Crystal & Symmetry & System & Functional & Remark & Electron affinity (EA) [eV] & expt. \\
\hline
Ge2Sc2S5 & P-3m1, No. 164 & two-dimensional structure, 2L & HSE06 & - & 4.81 & - \\
ordered W0.75Mo0.25S2 & Cm, No. 8 & two-dimensional structure, 1 layer thick & PBE+D3(BJ) & - & 3.86 & - \\
alpha-cristobalite-like carbon dioxide(001) surface & - & thickness t = 7.1 Å & r2SCAN & - & 3.31 & - \\
ordered Sn0.5Ge0.5SSe & Pm, No. 6 & two-dimensional structure, 2L & r²SCAN+rVV10 & doubtful & 5.52 & - \\
alpha-tin monoselenide & - & two-dimensional structure, 2L & LDA & - & 3.88 & SnSe (orthorhombic (GeS-type, Pnma)): electron affinity = 4.03 eV ((100) face, photoemission plus optical absorption) \\
magnesia (MgO) & - & slab cut parallel to the (10-10) plane, approx. thickness 12 Å, Zn instead of the outermost Mg & HSE06+D4 & - & 2.85 & - \\
WSSe & P-3m1, No. 164 & two-dimensional structure, 3L & PBE+D3(BJ) & doubtful & 4.29 & - \\
GaAl2In3P3As3(010) surface & Cm, No. 8 & thickness t = 6.1 Å & r2SCAN & - & 4.71 & - \\
ordered Mg0.5Zn0.5Te(11-20) surface & P3m1, No. 156 & thickness t = 8.8 Å & r2SCAN & - & 3.10 & - \\
In3PAs2 & P3m1 & (11-20) surface, 4.3 Å film & PBEsol & - & 3.60 & - \\
SnSSe & P3m1 & sheet, 1 layer & HSE06 & doubtful & 5.16 & - \\
GaTlPAs(11-20) surface & P3m1, No. 156 & thickness t = 10.2 Å & LDA & - & 4.41 & - \\
ordered Hf0.5Zr0.5O2(001) surface & P21, No. 4 & thickness t = 5.2 Å & PBEsol & - & 1.60 & - \\
BiSnSbTe4 & R3m, No. 160 & two-dimensional structure, 1 layer thick & rev-vdW-DF2 & - & 4.48 & - \\
ZrO2 & P42/nmc & (101) surface, 14.7 Å film & PBEsol & - & 3.21 & ZrO2 (phase not stated): electron affinity = 2.5 eV \\
gallium(II) sulfide (GaS) & R-3m, No. 166 & two-dimensional structure, 1 layer thick & PBE+D4 & - & 3.82 & - \\
B1 lead(II) telluride(001) surface & - & thickness t = 9.7 Å & WC & - & 3.78 & PbTe (cubic, Fm-3m): electron affinity = 4.6 eV (298 K) \\
ordered InTe0.25Se0.25S0.5 & Pm, No. 6 & two-dimensional structure, 2L & HSE06@PBE & doubtful & 4.75 & - \\
InS & P63/mmc & sheet, 3 layers & PBE+D3(BJ) & - & 4.77 & - \\
MgBeO2(11-20) surface & P3m1, No. 156 & thickness t = 9.1 Å & LDA & - & 2.19 & - \\
CaSrF4 & R-3m & (11-20) surface, 4.0 Å film & PBEsol & - & 1.15 & - \\
GaAlN2 & R3m & (11-20) surface, 4.7 Å film & PBEsol & - & 4.02 & - \\
Bi2SSeTe & R3m, No. 160 & two-dimensional structure, 2L & HSE06@PBE & doubtful & 5.15 & - \\
Sn3Se2S4 & P-1, No. 2 & two-dimensional structure, 2L & HSE06@PBE & - & 5.01 & - \\